First-principles data

With PBE0-1/3, we obtain for Rh substituting for Sn in alpha-SnS (Pnma) (1 in 16) a theoretical width of the largest electronic gap close to EF of 1.683 eV, a theoretical electronic gap between occupied and empty levels of 1.683 eV, a net spin magnetisation per cell of 1 Bohr magnetons and a highest spin magnetic moment among all atomic sites of 0.655 Bohr magnetons. Experimentally, undoped SnS (Pnma) has a band gap of 1.1 eV.

With DD-r2SCANH, we obtain for Zn2GeSiN4 (I-42m) a theoretical width of the largest electronic gap close to EF of 3.789 eV and a theoretical electronic gap between occupied and empty levels of 3.789 eV.

With PBEsol, we obtain for Zn6AgTi7O21 (P1) (close pair) a theoretical width of the largest electronic gap close to EF of 1.968 eV and a theoretical electronic gap between occupied and empty levels of 0.353 eV.

Calculations on Te substituting for Se (next to 4 Mg) in Mg4PbSe5 (Imm2) (2.86% Te) with MGGAC yield a theoretical width of the largest electronic gap close to EF of 2.000 eV and a theoretical electronic gap between occupied and empty levels of 2.000 eV.

Calculations on a neutral Be vacancy in BeCu2Cl4 (I-42m) (35-atom cell) with OFR2 yield a theoretical width of the largest electronic gap close to EF of 2.386 eV and a theoretical electronic gap between occupied and empty levels of 0.000 eV.

Calculations on wolframite-type gallium tantalate with DD-RSH-CAM yield a theoretical width of the largest electronic gap close to EF of 6.285 eV and a theoretical electronic gap between occupied and empty levels of 6.285 eV. Measurements on it find a band gap of 4.61 eV (powder, diffuse reflectance).

With HSE06, we obtain for the Mn_Zn defect in cubic zinc selenide (1 in 16) a theoretical width of the largest electronic gap close to EF of 2.241 eV, a theoretical electronic gap between occupied and empty levels of 2.241 eV, a net spin magnetisation per cell of 5 Bohr magnetons and a highest spin magnetic moment among all atomic sites of 4.529 Bohr magnetons. As measured, ZnSe (F-43m) has a band gap of 2.7 eV (p-type).

Calculations on Fr2PtCl6 (Fm-3m) with HSE06 yield a theoretical width of the largest electronic gap close to EF of 3.501 eV and a theoretical electronic gap between occupied and empty levels of 3.501 eV.

Calculations on Zr2FePtSb2 (I-42d) with PBEsol yield a theoretical width of the largest electronic gap close to EF of 1.079 eV and a theoretical electronic gap between occupied and empty levels of 1.079 eV.

Calculations on the Hg_B defect in cubic boron arsenide (1 in 16) with HSE06 yield a theoretical width of the largest electronic gap close to EF of 1.342 eV and a theoretical electronic gap between occupied and empty levels of 0.000 eV. Measurements on undoped BAs (F-43m) find a band gap of 1.8 eV (approximate value).

With BLYP, we obtain for In substituting for Si in CdSnSiO5 (C2/c) (1 in 4) a theoretical width of the largest electronic gap close to EF of 1.627 eV and a theoretical electronic gap between occupied and empty levels of 0.229 eV.

With HSE06, we obtain for the Ni_Sn defect in pyrite-type tin dioxide (Pa-3) (1 in 16) a theoretical width of the largest electronic gap close to EF of 2.585 eV and a theoretical electronic gap between occupied and empty levels of 2.585 eV. When undoped SnO2 (P42/mnm) is measured, the band gap is 3.6 eV (0 K).